r²SCAN+U run on Cs8Fe8SnSi15O48 (space group P1) finished: volume = 16.7 Å³ per atom
r²SCAN+rVV10 run on Al8O7Cl8 (space group P21/m) finished: volume = 15.2 Å³ per atom
r²SCAN+rVV10 run on ZrCl4 (zirconium chloride) (space group P21212) finished: volume = 26.8 Å³ per atom [observed: ZrCl4 (P2/c): volume = 27.82 Å³/atom (diffraction)]
r²SCAN run on RbHf6N8 (space group P2/m) finished: volume = 14.8 Å³ per atom
r²SCAN run on Nb2Si (space group P6222) finished: volume = 16.3 Å³ per atom
r²SCAN run on Y2GeO5 (yttrium oxyorthogermanate) (space group C2/c) finished: volume = 14.2 Å³ per atom [observed: volume = 14.09 Å³/atom (300 K, diffraction)]
r²SCAN run on MgSc4N3F (space group P3m1) finished: volume = 13.7 Å³ per atom
r²SCAN+rVV10 run on Sc2Te3 (scandium sesquitelluride) (space group C2/m) finished: volume = 30.0 Å³ per atom [observed: Sc2Te3 (Fddd): volume = 29.41 Å³/atom (298 K, diffraction)]
r²SCAN+rVV10 run on bixbyite-type bismuth sesquioxide finished: volume = 17.0 Å³ per atom [observed: Bi2O3 (P-421c): volume = 16.88 Å³/atom (diffraction)]
r²SCAN run on NaMn7Ir6As (space group P4/nmm) finished: volume = 14.7 Å³ per atom
r²SCAN run on Mg3Co2F12 (space group P-421m) finished: volume = 11.4 Å³ per atom
r²SCAN run on calcite calcium carbonate (space group R-3c) finished: volume = 12.3 Å³ per atom [observed: volume = 12.14 Å³/atom (diffraction)]